Calculated properties

## Ca$_{2}$ZnSi$_{2}$O$_{7}$ (space group P$\bar{4}$2$_{1}$m, no. 113)
HSEsol results
lattice constant a: 7.763 Å
c: 4.958 Å
expt.: a = 7.87, c = 5.01 Å (melilite type, tetragonal)

## Ce$_{3}$Ga$_{3}$Ge$_{2}$O$_{10}$S$_{3}$ (space group P$\bar{6}$2c, no. 190)
LAK results
lattice constant a: 10.221 Å
c: 7.489 Å

## Zn$_{2}$MoO$_{4}$(SeO$_{3}$) (space group P2$_{1}$, no. 4)
r2SCANh results
lattice constant a: 5.138 Å
b: 8.302 Å
c: 7.223 Å
β: 98.71 °

## B1 CaS
PBE results
lattice constant a: 5.711 Å
expt.: a = 5.69 Å (cubic)

## NaH$_{3}$Se$_{2}$O$_{6}$ (space group P2$_{1}$/c, no. 14)
BLYP results
lattice constant a: 5.947 Å
b: 5.353 Å
c: 11.863 Å
β: 117.62 °

## CeRh$_{3}$ (space group Pm$\bar{3}$m, no. 221)
r²SCAN results
lattice constant a: 4.034 Å
expt.: a = 4.02 Å (Cu3Au type)

## ZrGeTe4 (space group Cmc21)
r2SCAN+D4 results
lattice constant a: 4.013 Å
b: 16.370 Å
c: 11.098 Å
expt.: a = 3.979, b = 15.93, c = 10.996 Å (150 K, diffraction, on the paper's own axes)

## CsInTe$_{2}$ (space group C2/c, no. 15)
RPBE results
lattice constant a: 13.023 Å
b: 13.024 Å
c: 18.955 Å
β: 99.92 °

## langbeinite Tl$_{2}$Cd$_{2}$(SO$_{4}$)$_{3}$
rVV10 results
lattice constant a: 10.397 Å
expt.: a = 10.385 Å (langbeinite)

## Tm$_{2}$CdS$_{4}$ (space group Fd$\bar{3}$m, no. 227)
vdW-DF2 results
lattice constant a: 11.398 Å
expt.: a = 11.1 Å (spinel)

## CeNiC$_{2}$ (space group Amm2, no. 38)
HSEsol results
lattice constant a: 3.845 Å
b: 4.496 Å
c: 6.045 Å
expt.: a = 3.874, b = 4.546, c = 6.159 Å (orthorhombic Amm2, 293 K, single crystal XRD, on the paper's own axes)

## VMoO$_{5}$ (space group P4/n, no. 85)
HSEsol results
lattice constant a: 6.588 Å
c: 4.349 Å
expt.: a = 6.608, c = 4.265 Å (diffraction)